DFT results

crystal	space group	system	experiment	method	remark	result
HgGaO2	P63/mmc	-	-	DFT (PBEsol)	-	K0 130 GPa
beta-SiC	-	under 9 GPa pressure	SiC (F-43m) at ambient pressure: volume = 10.35 Å³/atom (diffraction)	DFT (PBE)	-	volume 10.1 A^3/atom
cubic Pd3Sn	Pm-3m	cell parameters taken from Ni3Sn	-	DFT-LDA	-	calculated E_gap 0.00 eV
Rb4I3Cl	Pm-3m	-	-	PBEsol0	-	calculated E_gap 5.71 eV
Au	-	biaxial ε∥ = +1%, (001) plane	-	DFT (PBEsol)	-	resistivity–mean free path product in the basal plane 8.360 10⁻¹⁶ Ω m²; product of resistivity and electron mean free path along the c direction 8.442 10⁻¹⁶ Ω m²; average in-plane stress (tensile positive) 0.191 GPa
tetragonal GaAlSb2	P-4m2	-	-	DFT (PBEsol)	-	calculated E_gap 0.40 eV
orthorhombic Ga	Cmce	+0.5% [100] uniaxial strain	unstrained Ga (Cmce): volume = 19.47 Å³/atom (diffraction)	PET-OMAD-S (machine-learned potential)	-	volume 19.1 A^3/atom
trigonal InAl2P2As	P3m1	-	-	PET-OMat-S (machine-learned potential)	-	elastic constant C44 33.63 GPa; ν_VRH 0.268; empirical-model Hv 5.683 GPa; polycrystalline longitudinal sound velocity 5.745 km/s; speed of sound (shear waves, polycrystal) 3.234 km/s; ΘD (elastic) 373.9 K
tetragonal CaNi2Si2	I4/mmm	-	-	DFT-LDA	-	DOS near EF (about ±0.2 eV) 0.565 states/eV per atom
trigonal GaAl2P2Sb	P3m1	-	-	PET-OMat-S (machine-learned potential)	-	volume 23.6 A^3/atom
rock-salt NiH	-	-	-	DFT (r2SCAN)	-	DOS near EF (about ±0.2 eV) 0.379 states/eV per atom; average vF 4.460 10⁵ m/s
Si2GeSn	P-4m2	-1% biaxial strain in the (001) plane	-	DFT (PBEsol)	-	volume 23.7 A^3/atom
trigonal GaAlN2	P3m1	biaxial ε∥ = -1.2%, (0001) plane	-	DFT (PBEsol)	-	average electron effective mass 0.24 m0
tetragonal MgZn2O3	I4/mmm	-	-	MS2	-	volume 9.6 A^3/atom
tetragonal MgHgS2	P-4m2	biaxial ε∥ = -2%, (001) plane	-	DFT (PBEsol)	-	strain along the (001) plane normal 3.094 %
Co2P	Fm-3m	-	Co2P (Pnma): volume = 10.92 Å³/atom (diffraction)	SevenNet-0 (machine-learned potential)	-	volume 11.5 A^3/atom
β-NaN3	-	-	-	PET-OMat-S (machine-learned potential)	-	minimum optical phonon frequency ω_min at the Γ point (imaginary modes negative) 120.3 1/cm
tetragonal W3Mo	P42/mmc	-	-	DFT (PBE)	-	volume 16.3 A^3/atom
B2 ScIr	Pm-3m	-	-	DFT (PBEsol)	doubtful	G_Hill 40.21 GPa; E_Hill 112.4 GPa; elastic constant C11 198.2 GPa; ν_VRH 0.398
B20 PtAl	P213	under 6 GPa pressure	-	PW91	-	DOS near EF (about ±0.2 eV) 0.171 states/eV per atom
NaInF2	R-3m	-	-	DFT (PBEsol)	-	volume 15.2 A^3/atom
cubic Nb3W	Fm-3m	-	-	DFT (PBEsol)	-	calculated E_gap 0.00 eV
tetragonal LiGaO2	I41/amd	-	LiGaO2 (Pna21): volume = 10.75 Å³/atom (diffraction)	rev-vdW-DF2	-	volume 9.0 A^3/atom
CuAu-ordered InGaP2	P-4m2	-	InGaP2 (alloy, F-43m): band gap = 1.9 eV (295 K)	HSE03	-	calculated smallest direct gap 1.674 eV